Al3InN4 (space group P3m1, trigonal) was studied in PBEsol (remark: without LO-TO splitting), where its highest zone-center phonon frequency equals 807 cm⁻¹.
Within LDA, half-Heusler CuMgSb (remark: without LO-TO splitting) is found to have a highest zone-center phonon frequency of 224 cm⁻¹.
CoAs (space group P63/mmc) was studied in LDA (remark: without LO-TO splitting), where its highest zone-center phonon frequency equals 337 cm⁻¹.
Within PBEsol, B2 CuY (remark: without LO-TO splitting) is found to have a highest zone-center phonon frequency of 147 cm⁻¹.
BCa3N3 (space group P4/mmm, tetragonal) (-1.2% biaxial strain parallel to (001)) was studied in SevenNet-l3i5 (machine-learned potential) (remark: without LO-TO splitting), where its highest zone-center phonon frequency equals 1731 cm⁻¹.
Within PBEsol, MoSiTi (space group I41md, tetragonal) (remark: without LO-TO splitting) is found to have a highest zone-center phonon frequency of 412 cm⁻¹.
Within PET-OMat-S (machine-learned potential), CsCl-type AlIr (-0.5% biaxial strain parallel to (001)) (remark: without LO-TO splitting) is found to have a highest zone-center phonon frequency of 282 cm⁻¹.
Within PBEsol, B2 CdLa (pressurized to 1 GPa) (remark: without LO-TO splitting) is found to have a highest zone-center phonon frequency of 108 cm⁻¹.
Within PET-OMat-S (machine-learned potential), tantalum nitride (space group P63/mmc, hexagonal) (remark: without LO-TO splitting) is found to have a highest zone-center phonon frequency of 625 cm⁻¹.
Within PBEsol, CaAl2Si2-type As2BaMg2 (remark: without LO-TO splitting) is found to have a highest zone-center phonon frequency of 266 cm⁻¹.
Within PET-OMAD-S (machine-learned potential), C2HfTi (space group I41/amd, tetragonal) (remark: without LO-TO splitting) is found to have a highest zone-center phonon frequency of 633 cm⁻¹.
defect chalcopyrite zinc aluminum selenide was studied in PET-OMAD-S (machine-learned potential) (remark: without LO-TO splitting), where its highest zone-center phonon frequency equals 374 cm⁻¹.
Within r²SCAN, Ge2LaSi2 (space group P-3m1, trigonal) (remark: without LO-TO splitting) is found to have a highest zone-center phonon frequency of 323 cm⁻¹.
AlCuTi2 (space group P3m1, trigonal) was studied in EAM (force field) (remark: without LO-TO splitting), where its highest zone-center phonon frequency equals 284 cm⁻¹.
MoN2Ti (space group P-6m2, hexagonal) was studied in SevenNet-l3i5 (machine-learned potential) (remark: without LO-TO splitting), where its highest zone-center phonon frequency equals 639 cm⁻¹.
tetragonal palladium oxide (space group P42/mmc, tetragonal) (pressurized to 5 GPa) was studied in PBE (remark: without LO-TO splitting), where its highest zone-center phonon frequency equals 583 cm⁻¹. When PdO (P42/mmc) at ambient pressure is measured, the highest zone-centre phonon is 651 cm⁻¹ (single crystal, polarized Raman scattering).
Within PBEsol, zinc blende GeSi (pressurized to 2 GPa) (remark: without LO-TO splitting) is found to have a highest zone-center phonon frequency of 419 cm⁻¹. When Si0.5Ge0.5 (diamond-type random alloy, Fd-3m) is measured, the highest zone-centre phonon is 490 cm⁻¹ (film, 300 K, Raman scattering).
TiNb2C3 (space group P-3m1) was studied in PET-MAD-S 1.6 (machine-learned potential) (remark: without LO-TO splitting), where its highest zone-center phonon frequency equals 584 cm⁻¹.
Within PBEsol, MoCoNiCu (space group I-4m2) (remark: without LO-TO splitting) is found to have a highest zone-center phonon frequency of 269 cm⁻¹.
Within PBEsol, Al3Pt (space group Pm-3n) (remark: without LO-TO splitting) is found to have a highest zone-center phonon frequency of 532 cm⁻¹.
Within PBEsol, LiZnP (space group F-43m) (remark: without LO-TO splitting) is found to have a highest zone-center phonon frequency of 385 cm⁻¹. When it is measured, the highest zone-centre phonon is 363 cm⁻¹ (Raman scattering).
Within PBEsol, wurtzite ZnO (space group P63mc) (-1.6% biaxial strain in the (0001) plane) (remark: without LO-TO splitting) is found to have a highest zone-center phonon frequency of 554 cm⁻¹. In experiments on unstrained ZnO (P63mc), the highest zone-centre phonon is 551.7 cm⁻¹ (single crystal, 10 K, inelastic neutron scattering).
Within MACE-MPA-0 (machine-learned potential), In2GaN3 (space group P-3m1) (+3% biaxial strain in the (0001) plane, other dimensions held) (remark: without LO-TO splitting) is found to have a highest zone-center phonon frequency of 469 cm⁻¹.
Al2BN3 (space group I-4m2, tetragonal) was studied in PBEsol (remark: without LO-TO splitting), where its highest zone-center phonon frequency equals 973 cm⁻¹.
AlB2-type niobium diboride (uniaxially strained by +2% along [11-20], zero transverse strain) was studied in PET-MAD-S 1.6 (machine-learned potential) (remark: without LO-TO splitting), where its highest zone-center phonon frequency equals 753 cm⁻¹.
Within PBE, wurtzite boron nitride (remark: without LO-TO splitting) is found to have a highest zone-center phonon frequency of 1111 cm⁻¹. Measurements on BN (hexagonal, P63/mmc) find a highest zone-centre phonon of 1370 cm⁻¹ (Lorentz oscillator parameters from literature infrared data).
wurtzite CdS (space group P63mc) was studied in PBEsol (remark: without LO-TO splitting), where its highest zone-center phonon frequency equals 295 cm⁻¹. In the lab, CdS (F-43m) shows a highest zone-centre phonon of 246 cm⁻¹ (film, 4.1 nm, 100 K, in situ resonant Raman).
Within SevenNet-0 (machine-learned potential), AgCuTi2 (space group P3m1, trigonal) (remark: without LO-TO splitting) is found to have a highest zone-center phonon frequency of 239 cm⁻¹.
TaW7 (space group Im-3m) was studied in PBEsol (remark: without LO-TO splitting), where its highest zone-center phonon frequency equals 226 cm⁻¹.
AgCuRu (space group P3m1, trigonal) was studied in PET-OMat-S (machine-learned potential) (remark: without LO-TO splitting), where its highest zone-center phonon frequency equals 221 cm⁻¹.
Within MACE-MPA-0 (machine-learned potential), Ta2MoN3 (space group P-6) (remark: without LO-TO splitting) is found to have a highest zone-center phonon frequency of 467 cm⁻¹.
CdY (space group Pm-3m, cubic) was studied in PET-OMAD-S (machine-learned potential) (remark: without LO-TO splitting), where its highest zone-center phonon frequency equals 127 cm⁻¹.